At the r2SCAN+rVV10 level, TiZn$_{4}$ (#166) shows a weighted surface energy γ̄ (Wulff shape) of 1.376 J/m^2, a crystal elongation from the Wulff construction of 1 and a 5 nm particle formation energy of 0.085 eV atom⁻¹.
At the r2SCAN level, the (111) surface of BaBi3 (Pm-3m) (remark: perhaps lowered by a distortion) shows a surface energy per unit area of 0.31 J/m^2.
At the r2SCAN+rVV10 level, a neutral Ca vacancy in Ca3Bi2O (Cmcm) shows a vacancy-induced Δμ$_{tot}$ of 0.00 Bohr magnetons.
At the PBEsol level, CaHfIr$_{2}$ (#123) shows a density ρ of 13.79 g/cm3, an energy above the convex hull of competing phases of 14 meV atom⁻¹ and a Fermi-level density of states of 0.31 per eV per atom.
According to r2SCAN, a SrIr$_{4}$Ge$_{6}$(001) slab (#121) has a surface energy per unit area of 1.32 J/m^2.
According to r2SCAN, the (100) surface of Sm (samarium) (#229) has an electron work function of 2.70 eV. Measurements on Sm (rhombohedral, R-3m) find a work function of 2.7 eV.
At the r2SCAN level, a Ba$_{2}$Ag$_{3}$In(001) slab (#8) shows a surface energy per unit area of 0.44 J/m^2.
According to r2SCAN, rock salt zirconium nitride (#225) has a density ρ of 7.25 g/cm3, a cohesive energy per atom of 7.18 eV atom⁻¹ and a Fermi-level density of states of 0.325 per eV per atom. Experiment gives it a density of 7.32 g/cm³ (fcc) and a cohesive energy of 7.48 eV per atom (NaCl type).
At the r2SCAN level, a Ba$_{4}$ZnSn$_{11}$O$_{16}$(10-1) slab (#6) shows a surface energy per unit area of 0.38 J/m^2.
According to r2SCAN, a KGaGe(11-24) slab (#194) has a surface energy per unit area of 0.56 J/m^2.
At the HSE06 level, Cu2CdSnTeSe3 (Cm) shows a calculated lowest direct bandgap of 0.58 eV and a bandgap calculated with spin–orbit coupling (SOC) of 0.49 eV.
At the r2SCAN level, Rb2SeCl4 (P4/mmm) shows an elastic shear modulus of 7 GPa and a Young modulus of 18 GPa.
At the r2SCAN level, Sc$_{2}$Hf$_{3}$N$_{4}$ (#12) shows a volume of 12.8 Å3/atom.
According to r2SCAN, a Ti$_{5}$Os(100) slab (#65) has a surface energy per unit area of 2.20 J/m^2.
According to r2SCAN, C14 TaMn$_{2}$ has a heat of formation of -0.09 eV atom⁻¹. In the lab, it shows a formation enthalpy of -43.51 kJ/mol, or -0.1503 eV/atom (C14 Laves, MgZn2-type, high-temperature direct synthesis calorimetry).
According to r2SCAN+rVV10, SrSn (#63) has a compression modulus of 38 GPa.
According to r2SCAN, the (20-21) surface of Ta2SiC (P63/mmc) has a surface energy per unit area of 2.25 J/m^2.
According to r2SCAN+rVV10, Sc$_{5}$Ge$_{4}$ (#62) has a density ρ of 4.85 g/cm3, an energy above the convex hull of competing phases of -7 meV atom⁻¹, a cohesive energy per atom of 5.10 eV atom⁻¹ and a Fermi-level density of states of 0.45 per eV per atom.
According to r2SCAN, MgPd$_{14}$Pt (#123) has a max. atomic moment of 0.41 Bohr magnetons, a J$_{s}$ of 0.23 T, a magnitude of the spin polarisation P at the Fermi energy of 51 % and an energy change from FM to the most stable non-FM ordering of 5 meV per magnetic atom.
According to HSE06, TeSe6Cl2 (C2/c) has a calculated lowest direct bandgap of 2.45 eV and a bandgap calculated with spin–orbit coupling (SOC) of 2.35 eV.
At the PBEsol level, MgZr$_{2}$O$_{5}$ (#63) shows a heat of formation of -3.28 eV atom⁻¹.
At the r2SCAN level, a Nb$_{5}$Si$_{4}$(100) slab (#92) shows an electron work function of 4.35 eV.
According to r2SCAN, a Ba$_{4}$ZnO(100) slab (#63) has a surface energy per unit area of 0.29 J/m^2.
At the r2SCAN+rVV10 level, Ba$_{3}$Sn$_{2}$S$_{7}$ (#14) shows an elastic shear modulus of 16 GPa and a Young modulus of 41 GPa.